Computed values

At the PBEsol level, a (11$\bar{2}$0) slab of Al$_6$CuPt$_3$ [P3m1, no. 156] (thickness t = 4.2 Å) shows a work function φ of 4.70 eV.
At the MVS level, neutral niobium on the aluminum site (Nb$_{Al}$) (8-fold site) in Al$_3$Co$_2$Nb [P4/mmm, no. 123] (supercell of 24 atoms) shows a density of states within about 0.4 eV of the Fermi energy of 0.530 states/eV per atom.
According to rVV10, Rh substituting for Pt (site 1 of 2) in VPt3S8 [P-3m1] (1 in 9) has a ΔE$_{sub}$ of -0.06 eV.
At the HSE06 level, Ge substituting for Ga (site 3 of 3) in Ga3AlAs4 [P21] (1 in 12) shows a ΔE$_{sub}$ of 1.28 eV.
According to rVV10, a bromine atom occupying a sulfur lattice site (Br$_{S}$) in Sn$_3$TaSSe$_7$ [P3m1, no. 156] (site fraction 1/4) has a density of states within about 0.4 eV of the Fermi energy of 0.330 states/eV per atom.
According to EV93, the (001) surface of LaFeF6 [Fm-3m] (4.3 Å film) has a maximum spin magnetic moment on a single atom of 4.169 μB.
At the PBE0-1/3 level, a niobium atom occupying a tungsten lattice site (Nb$_{W}$) in triclinic WCuO$_4$ (site fraction 1/4) (remark: not the ground state) shows a calculated highest occupied to lowest unoccupied eigenvalue gap of 2.788 eV, a net spin magnetic moment per cell of 3 μB and a maximum spin magnetic moment on a single atom of 0.817 μB.
According to TPSS, stibnite Sb$_2$S$_3$ (remark: doubtful: it includes the strain energy of another functional's geometry) has an enthalpy of formation of -0.28 eV per atom. As measured, it has a formation enthalpy of -151.7 kJ/mol (298 K, EMF of concentration cells).
At the HSE06 level, the (100) surface of Sc2Al3Ge2 [C2/m] (4.8 Å film) shows a density of states within about 0.2 eV of the Fermi energy of 0.305 states/eV per atom.
At the r²SCAN level, a (010) slab of CdAg$_2$SiS$_3$Te [Cm, no. 8] (thickness t = 11.8 Å) shows an electron affinity of 4.15 eV.
At the Stillinger-Weber (force field) level, HgS [P4$_2$/mnm, no. 136] shows a cell volume per atom of 27.1 Å^3/atom. Experimentally, HgS (F-43m) has a volume of 25.05 Å³/atom (diffraction).
According to r²SCAN, a neutral hafnium vacancy (V$_{Hf}$) (8-fold site) in Hf$_5$Ge$_4$ [P6$_3$/mcm, no. 193] (supercell of 36 atoms, under germanium-rich conditions) has a defect formation energy of 1.09 eV.